Calculated properties

Task: estimate the r2SCAN result for Al2Ru (Fddd) (+2% biaxial strain in the (001) plane, other dimensions held).
Answer: E(ε) − E(0) 13.95 meV/atom and avg. in-plane stress (+ = tension) 7.696 GPa

Task: estimate the HSE06 result for alpha-calcium difluoride (+1% uniaxial strain along [111], other dimensions held).
Answer: calculated direct gap Eg,dir 9.543 eV, direction-averaged hole mass mh (harmonic mean) 1.968 m_e, E(ε) − E(0) 0.535 meV/atom and uniaxial stress (+ tensile, − compressive) 1.217 GPa
As measured, unstrained CaF2 (fluorite, Fm-3m) has a smallest direct gap of 11.7 eV (single crystal, Γ15-Γ1 interband transition, above exciton peak, reflection spectra).

Task: estimate the r2SCAN+D3(BJ) result for Hf5S6Te4 (P3m1) (+2.25% biaxial strain in the (0001) plane).
Answer: εzz (z normal to the (0001) plane) -1.230 %

Q: What does TASK give for C20H14MnS10 (P-1)?
A: The highest spin moment of any atom is 3.957 μ_B.

Q: What does PBEsol give for MnFe2Pd2Ni7 (Pmm2) (-1.5% biaxial strain in the (001) plane)?
A: The cell length a is 3.528 Å, the lattice constant b is 3.542 Å, the lattice constant c is 10.89 Å, the theoretical density is 9.643 g/cm3, the ⟨dNN⟩ is 2.480 Å and the shortest Pd–neighbor distance in the first coordination shell is 2.500 Å.

Q: What does HSE06 give for indium digermanate (In2Ge2O7) (Fd-3m)?
A: The calculated direct gap Eg,dir is 3.195 eV.
As measured, In2Ge2O7 (C2/m) has a band gap of 4.43 eV.

Q: What does PET-OMat-S (machine-learned potential) give for C54 titanium digermanide?
A: The average volume per atom is 16.2 Å³ per atom.
In the lab, it shows a volume of 15.97 Å³/atom (diffraction).

Task: estimate the MS-PBEl result for Cu3Mg2Si (R-3m).
Answer: average volume per atom 14.1 Å³ per atom

Task: estimate the PBEsol result for Ni2Mo3Nb4 (P-3m1).
Answer: softest optical mode frequency at q = 0 (negative if unstable) 87.69 1/cm

Q: What does PBEsol give for Mn3As (Pm-3n)?
A: The magnetic moment per atom is 0.83 μB/atom.

Q: What does PBEsol give for MnFe2Si3 (Cmmm)?
A: The cell length a is 4.787 Å, the lattice constant b is 8.394 Å, the lattice constant c is 3.849 Å, the theoretical density is 5.388 g/cm3 and the ⟨dNN⟩ is 2.377 Å.

Q: What does rVV10 give for C8H24In2N2 (P2_1/c) (remark: doubtful: two programs disagree under rVV10)?
A: The average volume per atom is 9.4 Å³ per atom.

Q: What does HSEsol give for Al4Cu2Ru (Cmmm)?
A: The calculated band gap is 0.00 eV.

Q: What does vdW-DF3-opt1 give for V2LaSi2C (P4/mmm) (+2.4% shear strain between [100] and [001])?
A: The density of states N(E) averaged over approximately EF ± 0.2 eV is 0.613 states/eV per atom, the E(ε) − E(0) is 3.084 meV/atom and the shear stress component is 2.692 GPa.

Q: What does LDA give for AlMo4GeC2 (P-6m2) (+2.4% biaxial strain in the (10-10) plane)?
A: The density of states N(E) averaged over approximately EF ± 0.2 eV is 0.610 states/eV per atom.

Task: estimate the DD-r2SCANH result for C20H28F2O4 (P2_1/c).
Answer: calculated band gap 7.22 eV

Task: estimate the r2SCAN result for LiPt4Sc5 (P4/mmm) (-2.4% biaxial strain in the (001) plane, other dimensions held).
Answer: ⟨dNN⟩ 2.809 Å, shortest Li–neighbor distance in the first coordination shell 2.907 Å and maximum first-shell Li–neighbour separation r_max 3.292 Å

Q: What does PBEsol give for PbAgSm (P6_3mc) (+1.5% shear strain between [1-100] and [0001])?
A: The ⟨dNN⟩ is 2.974 Å, the shortest Pb–neighbor distance in the first coordination shell is 2.852 Å and the maximum first-shell Pb–neighbour separation r_max is 3.498 Å.

Task: estimate the GLLB-SC result for wurtzite cadmium(II) telluride (+0.8% biaxial strain in the (10-10) plane).
Answer: calculated direct gap Eg,dir 1.282 eV
In the lab, CdTe (P63mc) shows a band gap of 1.47 eV (film, UV-Vis absorption).

Q: What does PBEsol give for PdPt4FeP (P4/mmm)?
A: The magnetic moment per atom is 0.00 μB/atom.

Q: What does PET-OMat-S (machine-learned potential) give for Hg2PbSTe2 (Imm2)?
A: The softest optical mode frequency at q = 0 (negative if unstable) is 10.94 1/cm.

Task: estimate the PET-OMat-S (machine-learned potential) result for CoZr3Si3 (C2/m).
Answer: bulk elastic modulus 147 GPa

Task: estimate the PBEsol result for In2PbFeCl6 (R-3) (remark: doubtful).
Answer: density of states N(E) averaged over approximately EF ± 0.2 eV 0.763 states/eV per atom

Task: estimate the PBEsol result for CoRuTa2 (P4/mmm) (at 4 GPa).
Answer: cell length a 3.052 Å, lattice constant c 6.229 Å, theoretical density 14.94 g/cm3, ⟨dNN⟩ 2.639 Å, shortest Ru–neighbor distance in the first coordination shell 2.709 Å and maximum first-shell Ru–neighbour separation r_max 3.115 Å

Q: What does AM05 give for Mg4La2PtCd (Amm2)?
A: The formation energy is -0.39 eV atom⁻¹.

Task: estimate the LDA result for Heusler Fe2MnSi.
Answer: formation energy -0.41 eV atom⁻¹

Task: estimate the r2SCAN+rVV10 result for Al5Ag4Ni (P3m1) (remark: doubtful: it includes the strain energy of another functional's geometry).
Answer: formation energy -0.09 eV atom⁻¹

Task: estimate the r2SCAN result for Ru2CeCP (Cmcm) (+0.75% biaxial strain in the (001) plane) (remark: doubtful: the average over energy may be far from the value at the Fermi level itself, and can even change the other way).
Answer: density of states N(E) averaged over approximately EF ± 0.2 eV 1.087 states/eV per atom

Task: estimate the MS-B86bl result for Mn7Os (I4/mmm).
Answer: magnetic moment per atom 0.17 μB/atom

Task: estimate the rSCAN result for Ge6SnSi3C6 (Pm).
Answer: direction-averaged hole mass mh (harmonic mean) 0.411 m_e

Q: What does HSE06 give for Sn2TeO5 (P-42_1c)?
A: The average volume per atom is 18.2 Å³ per atom.

Task: estimate the LDA result for TaCo4Cu (F-43m) (+1.5% biaxial strain in the (001) plane).
Answer: density of states N(E) averaged over approximately EF ± 0.2 eV 1.381 states/eV per atom, spin polarisation of the electronic states near the Fermi level -53.66 % and highest spin moment of any atom 0.766 μ_B